First-principles data

compound & space group & system & method & volume per atom [Å3/atom] & lab value \\
\hline
HfSiP2I2 & Pm & at 0.5 GPa & r²SCAN+D3(BJ) & 29 & - \\
Ca2F6Pb & P-3m1, no. 164 & - & DFT-PBEsol & 15 & - \\
AlIn2N3 & I-4m2, no. 119 & - & vdW-DF-cx & 14 & - \\
InN6Sc5 & Cmmm, no. 65 & - & DFT-PBE & 12 & - \\
ordered GaTe0.5Se0.25S0.25 & P3m1, no. 156 & +1.2% biaxial strain in the (0001) plane & PBE+D3(BJ) & 27 & - \\
ordered Sn0.25Ge0.5Si0.25O2 & Immm, no. 71 & +3% uniaxial strain along [001] & DFT-PBEsol & 10 & - \\
MnCoAlSi & F-43m & -0.75% uniaxial strain along [111] & PET-OMat-S (machine-learned potential) & 11 & - \\
O4SiTi & P2, no. 3 & -1.6% uniaxial strain along [010] & SevenNet-l3i5+D3(BJ) (machine-learned potential) & 15 & - \\
Ba3HfO9Ti2 & P4/mmm, no. 123 & - & DFT-r2SCAN & 13 & - \\
α-NiS & P63/mmc, no. 194 & - & DFT (LDA) & 12 & volume = 13.71 Å³/atom (300 K, diffraction) \\
cubic BaO3Sn & Pm-3m, no. 221 & started as P4mm & DFT-PBEsol & 14 & volume = 13.87 Å³/atom (diffraction) \\
Cu3MgS2Se2 & P3m1, no. 156 & - & DFT-PBE & 21 & - \\
Zr3Al & P63/mmc & - & DFT-r2SCAN & 21 & Zr3Al (Pm-3m): volume = 21.18 Å³/atom (diffraction) \\
beta-AgMgSb & P4/nmm & - & DFT-PBE & 23 & AgMgSb (I-4c2): volume = 22.27 Å³/atom (diffraction) \\
Sc3InN4 & C2/c & - & DFT-PBE & 12 & - \\
ordered Sc0.8Al0.1In0.1N & R-3m, no. 166 & at 3 GPa & PET-OMAD-S+D3(BJ) (machine-learned potential) & 11 & - \\
CdGeO7SiSn & P1, no. 1 & +1% biaxial strain in the (001) plane & DFT-PBE & 13 & - \\
YBiAl2O6 & I-42m & - & DFT-PBE & 11 & - \\
CrN2V & P4/mmm, no. 123 & - & SevenNet-l3i5 (machine-learned potential) & 9 & - \\
LaNi3Pb2 & P6/mmm, no. 191 & - & DFT-PBE & 20 & - \\
WMo3Ir2Pt2 & Pmm2 & +3.6% uniaxial strain along [010] & DFT-PBEsol & 15 & - \\
MoReS4 & P-3m1, no. 164 & - & PBE+D3(BJ) & 17 & - \\
C3Hf2Pb3Sn2 & R3m, no. 160 & at 4 GPa & DFT (LDA) & 20 & - \\
AsLi2PS6 & Cm, no. 8 & +2% biaxial strain in the (100) plane & PET-OMat-S+D3(BJ) (machine-learned potential) & 20 & - \\
2H-SZn & - & -2.4% uniaxial strain along [11-20] & DFT-PBEsol & 19 & unstrained SZn (P63mc): volume = 19.81 Å³/atom (diffraction) \\
O4Se2Si3 & C2, no. 5 & - & WC & 18 & - \\
C4NbTa2V & Pmm2, no. 25 & -1.5% uniaxial strain along [100] & DFT-PBEsol & 10 & - \\
ordered NiS0.5Te0.5 & R3m, no. 160 & -3.6% biaxial strain in the (0001) plane & PBE+D3(BJ) & 16 & - \\
CoPd6Si & P4/mmm, no. 123 & - & DFT (LDA) & 14 & - \\
AsTe & Fm-3m & - & DFT-PBE & 26 & - \\
N2TaW & Cm, no. 8 & - & DFT-PBEsol & 12 & - \\
ordered W0.75Mo0.25Se2 & Imm2, no. 44 & -3% biaxial strain in the (010) plane & PBE+D3(BJ) & 19 & - \\